| Formula | Space group | Case | expt. | Method | Remark | Result |
|---|---|---|---|---|---|---|
| HfZr₂NbO₈ | No. 115 | - | - | PET-OMat-S (machine-learned potential) | - | Voigt–Reuss–Hill shear modulus 50.42 GPa; Hill Young's modulus EH 137.4 GPa; elastic stiffness coefficient c11 344.9 GPa; elastic stiffness coefficient c12 207.0 GPa; elastic stiffness coefficient c13 54.45 GPa; elastic stiffness coefficient c33 249.4 GPa |
| Li₄ScNbN₄ | No. 10 | ε_[100] = -2%, uniaxial | - | DFT-PBE | - | theoretical Eg 0.96 eV |
| zirconium molybdate (ZrMo₂O₈) | No. 164 | - | ZrMo2O8 (phase not stated): density = 3.9 g/cm³ | PBE+D3(BJ) | - | a-axis length 5.924 angstrom; c lattice constant 5.830 angstrom; crystallographic density Dx 3.853 g cm⁻³; mean nearest-neighbour (NN) spacing 1.792 angstrom |
| MnWF₆ | No. 148 | - | - | DFT-PBE | - | near-Fermi-level density of states (DOS, window half-width ≈ 0.2 eV) 0.825 states/eV per atom; degree of spin polarisation around EF -100 %; maximum local spin moment 4.517 μB |
| FeCoPt2 | Fm-3m | - | - | DFT-PBEsol | not the ground state | cell volume per atom 13.3 Å3/atom |
| ordered Zr₀.₅Ti₀.₅N | No. 12 | - | - | WC | doubtful: it includes the strain energy of another functional's geometry | ΔEf -1.88 eV per atom |
| VMo2CrN4 | P-3m1 | - | - | LAK | - | near-Fermi-level density of states (DOS, window half-width ≈ 0.2 eV) 0.506 states/eV per atom |
| tantala (Ta₂O₅) | No. 59 | ε_[010] = -2.25%, uniaxial | - | PET-OMAD-S (machine-learned potential) | doubtful | E(ε) − E(0) 5.336 meV per atom; stress along the uniaxial loading direction (positive for tension) -5.324 GPa |
| NbMoAl₆ | No. 65 | - | - | DFT-r2SCAN | - | ΔEf -0.40 eV per atom |
| V2CdP2 | P4mm | at 10 GPa | - | DFT-PBEsol | - | near-Fermi-level density of states (DOS, window half-width ≈ 0.2 eV) 0.611 states/eV per atom |
| CuO2 | Fd-3m | +2% biaxial strain in the (001) plane | - | SevenNet-l3i5 (machine-learned potential) | - | E(ε) − E(0) 1.481 meV per atom; ⟨σ∥⟩ (tension positive) 1.087 GPa |
| PdAuAg₆ | No. 123 | (001)-plane biaxial strain: -1.6% | - | DFT-r2SCAN | - | a-axis length 4.016 angstrom; c lattice constant 8.341 angstrom; crystallographic density Dx 11.73 g cm⁻³; mean nearest-neighbour (NN) spacing 2.840 angstrom; shortest bond length from Pd to its first coordination sphere 2.840 angstrom; longest Pd–neighbour distance in the first coordination sphere 2.871 angstrom |
| Sc4AlN5 | C2/m | +2% biaxial strain in the (010) plane | - | DFT-PBE | - | cell volume per atom 11.3 Å3/atom |
| InGaSSe | - | ultrathin sheet, both in-plane lattice constants changed by +3% | - | DFT (LDA) | - | E(ε) − E(0) 13.31 meV per atom; mean normal membrane stress (tension positive) 2.361 N/m |
| CdSnMoO₆ | No. 149 | - | - | DFT-PBE | - | ΔEf -1.53 eV per atom |
| LiZnCoF₆ | No. 102 | - | - | PBE+U | - | ΔEf -2.58 eV per atom |
| BaCaSn₂O₆ | No. 38 | - | - | SevenNet-l3i5 (machine-learned potential) | - | ΔEf -2.13 eV per atom |
| MoB2 | P63/mmc | +1.5% uniaxial strain along [1-100] | unstrained MoB2 (hexagonal, P6/mmm): density = 7.78 g/cm³ (theoretical density) | DFT-r2SCAN | - | a-axis length 3.047 angstrom; c lattice constant 13.90 angstrom; crystallographic density Dx 7.048 g cm⁻³; mean nearest-neighbour (NN) spacing 1.941 angstrom; shortest bond length from Mo to its first coordination sphere 2.217 angstrom; longest Mo–neighbour distance in the first coordination sphere 2.370 angstrom |
| Ga4Al4P7As | P3m1 | -0.5% uniaxial strain along [0001] | - | PBE+D3(BJ) | - | theoretical Eg 1.21 eV |
| wurtzite magnesium telluride | - | at p = 1.5 GPa | MgTe (β, wurtzite, P63mc) at ambient pressure: band gap = 3.49 eV (direct) | GW (G0W0@LDA) | - | theoretical direct band gap 3.614 eV |
| Al₃PAs₂ | No. 119 | - | - | r2SCAN0 | - | theoretical direct band gap 3.444 eV |
| Li₈ZrO₆ | No. 148 | - | - | DFT-PBEsol | - | lowest optical phonon frequency at Γ (imaginary shown as negative) 194.2 cm-1 |
| Li3GaAs2Mo2O14 | P-1 | - | - | DFT-PBE | - | cell volume per atom 11.8 Å3/atom |
| InBPAs | No. 25 | - | - | LAK | - | theoretical Eg 0.00 eV |
| NaCrSe₂ | No. 166 | - | saturation moment per atom = 0.75 μB (single crystal, in a saturating field, 2 K, SQUID magnetometry) | revPBE | - | magnetic moment 0.75 μB per atom |
| NiAg₃ | No. 221 | with the lattice vectors of PtAg₃ | - | DFT-PBE | - | magnetic moment 0.00 μB per atom |
| CaSnCdO₃ | No. 99 | with the lattice vectors of CaSnZnO₃ | - | rev-vdW-DF2 | - | mean nearest-neighbour (NN) spacing 2.200 angstrom; average of the 4 shortest interatomic distances from the Cd site 2.192 angstrom |
| Au₄SnSb | No. 146 | at p = 8 GPa | - | LAK | - | near-Fermi-level density of states (DOS, window half-width ≈ 0.2 eV) 0.332 states/eV per atom |
| ZrSnS2Se2 | C2 | -1.5% uniaxial strain along [010] | - | DFT-PBEsol | doubtful: it relaxed to a cell whose proportions differ from the given one's by over 8% | cell volume per atom 29.4 Å3/atom |
| MgLu₂O₄ | No. 139 | - | - | DFT (LDA) | - | ΔEf -3.53 eV per atom |
| NaCoO2 | R3m | - | - | DFT-PBEsol | - | cell volume per atom 9.4 Å3/atom |
| manganese aluminum (MnAl) | No. 221 | - | - | vdW-DF-cx | without LO-TO splitting | highest-frequency Γ mode without LO–TO splitting 344 cm-1 |